Calculated properties

Q: What does optB88-vdW give for Li2CdI4 (Cmmm)?
A: The E_f is -1.27 eV/atom.

Task: estimate the PET-OMat-S (machine-learned potential) result for La5ScIn2N2 (I4/mmm).
Answer: E_f -0.91 eV/atom

As measured, KCO2H (Cmcm) has a formation enthalpy of -679.7 kJ/mol, or -1.409 eV/atom (298.15 K, critically evaluated thermochemical data).
Task: estimate the vdW-DF-cx result for KCO₂H (Cmcm).
Answer: E_f -1.36 eV/atom

Q: What does SCAN+rVV10 give for PoAlGaSe4 (I-4)?
A: The E_f is -0.58 eV/atom.